Simulation summary

* CaPbCdO2Br2 (Cm): SevenNet-l3i5 (machine-learned potential) heat of formation -1.59 eV per atom
* In3Al2SbS6 (C2/m): HSE (remark: doubtful: the gap is so narrow that the bands may be crossed or inverted) calculated smallest valence-to-conduction band gap at the same k-point 0.359 eV
* Ta3Ti3N4 (P4mm): r²SCAN average volume per atom 11.8 A^3/atom
* InAl$_{6}$N$_{7}$ (R3m): rev-vdW-DF2 calculated smallest valence-to-conduction band gap at the same k-point 1.387 eV
* NaAlP$_{2}$SeS$_{5}$ (P1): rVV10 B$_{0}$ 30 GPa
* MgZn2Al2O6 (R3m): r2SCAN+D3(BJ) (remark: doubtful: it includes the strain energy of another functional's geometry) heat of formation -2.56 eV per atom
* Ca3Cd6BiSb2 (C2/m): PET-OMat-S (machine-learned potential) (remark: without LO-TO splitting) ω$_{max}$(Γ) 194 cm^-1
* zinc silicate phase III, (010) in-plane biaxial strain of +0.5%: GGA-PBEsol (remark: without LO-TO splitting) ω$_{max}$(Γ) 997 cm^-1
* W$_{5}$TiAl$_{2}$ (P$\bar{4}$m2): PET-OMAD-S (machine-learned potential) B$_{0}$ 221 GPa
* SiN$_{2}$ (Pa$\bar{3}$), +2.4% biaxial (001) strain at constant perpendicular cell length: MACE-MPA-0 (machine-learned potential) E$_{strain}$ 15.81 meV per atom, average of the two in-plane principal stresses (tension taken as positive) 12.87 GPa
* Mg$_{3}$ZnSe$_{2}$Te$_{2}$ (R3m): PET-OMat-S+D3(BJ) (machine-learned potential) softest optical mode frequency at q = 0 (negative if unstable) 29.33 cm^-1
* LiScPtSn (F$\bar{4}$3m), +3% biaxial (001) strain at constant perpendicular cell length: vdW-DF calculated band gap 0.61 eV
* MgZnGeS$_{4}$ (I$\bar{4}$), [110] axis strained uniaxially by -2.4%: r²SCAN (remark: without LO-TO splitting) ω$_{max}$(Γ) 393 cm^-1
* wurtzite indium(III) antimonide, +3.6% [1$\bar{1}$00]/[0001] shear strain: r²SCAN (remark: without LO-TO splitting) ω$_{max}$(Γ) 176 cm^-1; vs measured: unstrained InSb (F-43m): highest zone-centre phonon 179.5 cm⁻¹ (300 K, THz-TDS and far-FTIR reflectivity)
* Al$_{4}$RhNi (I422): PET-OMat-S (machine-learned potential) heat of formation -0.57 eV per atom
* Cd$_{3}$Zn$_{2}$Se$_{2}$Te$_{3}$ (R3m): HISS calculated smallest valence-to-conduction band gap at the same k-point 1.326 eV
* scandium tantalate (ScTaO$_{4}$) (C2/c), keeping the YTaO$_{4}$ lattice: HSE03 calculated smallest valence-to-conduction band gap at the same k-point 5.101 eV
* YNbO4 (C2/m): LDA (remark: doubtful: it includes the strain energy of another functional's geometry) heat of formation -3.48 eV per atom
* Sn$_{5}$S$_{4}$Se (I4/mmm): HISS (remark: doubtful: the k-points may have missed a band edge, or a crossing of bands) calculated band gap 0.15 eV; vs measured: SnS0.8Se0.2 (alloy, orthorhombic, Pnma): smallest direct gap 1.2 eV (film, UV-Vis transmission)
* lithium hydride (LiH) (R3m), (0001) in-plane biaxial strain of -4.5%: GGA-PBEsol static dielectric constant 11.4; vs measured: unstrained LiH (Fm-3m): static permittivity 12.9
* Ga2O3 (Pbcn), -2% uniaxial strain along [001]: HSE calculated band gap 4.31 eV; vs measured: unstrained Ga2O3 (β, C2/m): band gap 4.6 eV
* boron monoselenide (BSe) (Fmm2): r2SCAN+rVV10 (remark: without LO-TO splitting) ω$_{max}$(Γ) 1001 cm^-1
* HgMn$_{3}$S$_{2}$Te$_{2}$ (R3m): optB88-vdW (remark: not the ground state) density of states N(E) averaged over approximately E$_{F}$ ± 0.2 eV 0.438 states/eV per atom, spin polarization P close to the Fermi level -70.49 %, largest on-site spin moment 4.360 μ_B
* CuInPbTe$_{3}$Se (P1), keeping the CuInSnTe$_{3}$Se lattice: GGA-PBEsol calculated band gap 0.00 eV
* InGa$_{2}$P$_{2}$Sb (Cm): LDA (remark: doubtful: it includes the strain energy of another functional's geometry) heat of formation -0.15 eV per atom
* Al5P3As2 (R3m), -1.2% biaxial strain in the (0001) plane: r2SCAN-L calculated smallest valence-to-conduction band gap at the same k-point 2.557 eV
* Hf$_{2}$PdSi$_{2}$ (Immm): r²SCAN lattice constant a 3.792 Å, cell length b 5.371 Å, lattice constant c 8.089 Å, ρ 10.47 g/cm3, mean nearest-neighbor separation 2.534 Å
* SrCaHgF$_{6}$ (Imm2): r2SCAN+D4 calculated band gap 3.66 eV
* LiYPdSn (F$\bar{4}$3m): HSE12s calculated band gap 0.32 eV
* TiZrTa$_{2}$Si$_{2}$ (I4mm): r2SCAN+SOC heat of formation -0.65 eV per atom
* V$_{2}$MoCr (F$\bar{4}$3m): PBEsol+SOC density of states N(E) averaged over approximately E$_{F}$ ± 0.2 eV 0.913 states/eV per atom
* CoPt$_{3}$ (C2/m), (001) in-plane biaxial strain of +3.6%: LDA density of states N(E) averaged over approximately E$_{F}$ ± 0.2 eV 1.388 states/eV per atom, mean carrier speed at the Fermi energy 2.939 10⁵ m/s, spin polarization P close to the Fermi level -33.30 %, largest on-site spin moment 1.985 μ_B; vs measured: unstrained CoPt3 (Cu3Au type, Pm-3m): ordered moment 1.64 μB (for Co, atomically ordered)